HSE06 predicts that MgZnSe2 (Pmc2_1, orthorhombic) has a lattice parameter a of 4.114 Å, a b lattice parameter of 7.151 Å, a unit cell dimension c of 6.719 Å, a mass density of 4.161 g/cm^3 and a mean nearest-neighbour (NN) spacing of 2.494 Å.

PBEsol gives YCr2Si2 (I4/mmm, tetragonal) a lattice parameter a of 3.859 Å, a unit cell dimension c of 10.56 Å, a mass density of 5.263 g/cm^3, a mean nearest-neighbour (NN) spacing of 2.517 Å, a shortest bond length from Cr to its first coordination sphere of 2.400 Å and a d_max from Cr to its first coordination shell of 2.400 Å.

r2SCAN predicts that Hf2PtNiSi4 (Pm) (+1.5% biaxial strain in the (001) plane) has a lattice parameter a of 5.284 Å, a b lattice parameter of 3.982 Å, a unit cell dimension c of 5.655 Å, a mass density of 10.09 g/cm^3, a mean nearest-neighbour (NN) spacing of 2.508 Å and a shortest bond length from Hf to its first coordination sphere of 2.694 Å.

PBEsol gives chalcopyrite magnesium germanium diarsenide a lattice parameter a of 5.974 Å, a unit cell dimension c of 11.06 Å, a mass density of 4.151 g/cm^3 and a mean nearest-neighbour (NN) spacing of 2.484 Å.

r2SCAN gives LiS8 (Cm, monoclinic) (under an applied pressure of 1.5 GPa) a lattice parameter a of 10.13 Å, a b lattice parameter of 7.563 Å, a unit cell dimension c of 6.122 Å, a mass density of 2.342 g/cm^3 and a mean nearest-neighbour (NN) spacing of 1.957 Å.

HSE06 predicts that KTlI2 (R-3m) has a lattice parameter a of 5.042 Å, a unit cell dimension c of 24.78 Å, a mass density of 4.542 g/cm^3 and a mean nearest-neighbour (NN) spacing of 3.568 Å.

r2SCAN predicts that Sc3Cu2Zn (P4/mmm, tetragonal) has a lattice parameter a of 3.268 Å, a unit cell dimension c of 9.807 Å, a mass density of 5.189 g/cm^3 and a mean nearest-neighbour (NN) spacing of 2.813 Å.

HSE06 predicts that Mg4SSe2Te (C222, orthorhombic) (ordered P-4m2 structure) has a lattice parameter a of 4.262 Å, a unit cell dimension c of 11.87 Å, a mass density of 3.196 g/cm^3 and a mean nearest-neighbour (NN) spacing of 2.567 Å.

r2SCAN predicts that In3GaAs4 (I4/mmm) (-1.6% biaxial strain in the (001) plane) has a lattice parameter a of 5.527 Å, a unit cell dimension c of 11.29 Å, a mass density of 6.875 g/cm^3, a mean nearest-neighbour (NN) spacing of 2.725 Å, a shortest bond length from Ga to its first coordination sphere of 2.659 Å and a d_max from Ga to its first coordination shell of 2.763 Å.

r2SCAN gives MoCo5 (Cmmm, orthorhombic) (biaxially strained by +3% in the (100) plane) a lattice parameter a of 3.386 Å, a b lattice parameter of 11.26 Å, a unit cell dimension c of 3.639 Å, a mass density of 9.349 g/cm^3, a mean nearest-neighbour (NN) spacing of 2.463 Å and a shortest bond length from Mo to its first coordination sphere of 2.485 Å.

r²SCAN+D3(BJ) predicts that Ta4SeS11 (Pm, monoclinic) (biaxially strained by -1% in the (010) plane) has a lattice parameter a of 9.374 Å, a b lattice parameter of 3.403 Å, a unit cell dimension c of 9.724 Å, a mass density of 6.467 g/cm^3, a mean nearest-neighbour (NN) spacing of 2.461 Å and a shortest bond length from Se to its first coordination sphere of 2.431 Å.

PBEsol predicts that Fe3Sn (P6_3/mmc, hexagonal) (-0.5% uniaxial deformation along [1-100]) has a lattice parameter a of 5.334 Å, a unit cell dimension c of 4.258 Å, a mass density of 9.030 g/cm^3, a mean nearest-neighbour (NN) spacing of 2.495 Å, a shortest bond length from Sn to its first coordination sphere of 2.670 Å and a d_max from Sn to its first coordination shell of 2.710 Å. In experiments on unstrained Fe3Sn (P63/mmc), a = 5.462, c = 4.354 Å (powder X-ray diffraction).

HSE06 predicts that LuVNO (P4/mmm) has a lattice parameter a of 3.254 Å, a unit cell dimension c of 4.481 Å, a mass density of 8.959 g/cm^3 and a mean nearest-neighbour (NN) spacing of 2.240 Å.

r2SCAN predicts that PtCuF4 (Immm, orthorhombic) has a lattice parameter a of 2.910 Å, a b lattice parameter of 7.014 Å, a unit cell dimension c of 7.752 Å, a mass density of 7.024 g/cm^3, a mean nearest-neighbour (NN) spacing of 1.942 Å and a shortest bond length from Pt to its first coordination sphere of 1.976 Å.

r2SCAN predicts that Ru3Ir4Co (Amm2, orthorhombic) (+1.5% uniaxial deformation along [100]) has a lattice parameter a of 3.840 Å, a b lattice parameter of 7.545 Å, a unit cell dimension c of 7.530 Å, a mass density of 17.22 g/cm^3, a mean nearest-neighbour (NN) spacing of 2.631 Å and a shortest bond length from Co to its first coordination sphere of 2.649 Å.

r2SCAN gives Ga4Al2As3Sb3 (P3m1, trigonal) (biaxially strained by +1.5% in the (0001) plane) a lattice parameter a of 4.247 Å, a unit cell dimension c of 20.40 Å, a mass density of 4.811 g/cm^3, a mean nearest-neighbour (NN) spacing of 2.533 Å, a shortest bond length from Ga to its first coordination sphere of 2.452 Å and a d_max from Ga to its first coordination shell of 2.656 Å.